Crystal; Symmetry; System; Method; Remark; Result; observed
1T-platinum ditelluride; -; neutral hydrogen interstitial defect (H(i)), 27-site supercell, μ_Te at the Te-rich limit; PBE; doubtful: it includes the strain energy of another functional's geometry; defect formation energy 1.05 eV; -
V3Ta2NbC6; P-6; -; LDA; -; density of states within about 0.4 eV of the Fermi level 0.524 states/eV per atom; -
In2AlAs3; Imm2; (010) surface, 6.3 Å film; LDA; -; electron affinity 4.84 eV; -
L12 MnNi3; Pm-3m; -; PBE; -; net moment 1.22 μB per atom; saturation moment per atom 1.015 μB (ordered, annealed 3 weeks at 470 C, extrapolated to infinite field and 0 K, specific magnetization)
Ti3W; Fm-3m; -; PBEsol; -; density of states within about 0.4 eV of the Fermi level 1.803 states/eV per atom; -
fergusonite YNbO4; C2/c; -; PBEsol; -; volume 12.1 Å³ per atom; volume 12.36 Å³/atom (diffraction)
(1 1 0)-oriented CoNiAl2 surface; P4/mmm; 11.9 Å thick; PBE; doubtful: it includes the strain energy of another functional's geometry; surface energy 1.70 J/m²; -
SnMgTiTe4; -; two-dimensional structure; PBE; -; "density of states within about 0.4 eV of the Fermi level 0.521 states/eV per atom; spin polarisation near the Fermi level 38.49 %; largest spin moment on one atom 0.484 μB"; -
Sn2Ge6Se7S; Cm; -; rev-vdW-DF2; -; energy of formation -0.32 eV per atom; -
rock-salt TaC; Fm-3m; (001) surface, 9.0 Å film; WC; -; work function 3.63 eV; work function 4.3 eV ((001) face, experiment quoted from Aizawa)
Sn3Si5; P1; As substituting for Si (site 4 of 5), 1 in 20; LDA; -; density of states within about 0.4 eV of the Fermi level 0.216 states/eV per atom; -
TaNb3PN3; Pm; neutral hydrogen interstitial defect (H(i)), 32-site supercell, all Δμ = 0 relative to the elemental phases; AM05; doubtful: it includes the strain energy of another functional's geometry; defect formation energy 0.11 eV; -
(11-20)-oriented zinc silicon nitride surface; R3m; 7.6 Å thick; PBE; -; "mean distance to the nearest neighbour 1.771 Å; distance between the film's outermost nuclei 6.913 Å; shortest distance between two atoms 1.643 Å"; -
wurtzite-stannite Cu2MnGeS4; -; -; PBE; -; energy of formation -0.41 eV per atom; -
InAlGa2O6; Cm; -; PBEsol; -; "density 5.652 g/cm³; mean distance to the nearest neighbour 1.881 Å; lattice constant a 12.42 Å; lattice constant b 3.097 Å; lattice constant c 5.921 Å; β of the conventional cell 103.3 °"; -
ordered GaAs0.75P0.25; P-43m; tellurium atom occupying a phosphorus lattice site (TeP), 1 out of 4; PBEsol; doubtful; substitution energy 1.09 eV; -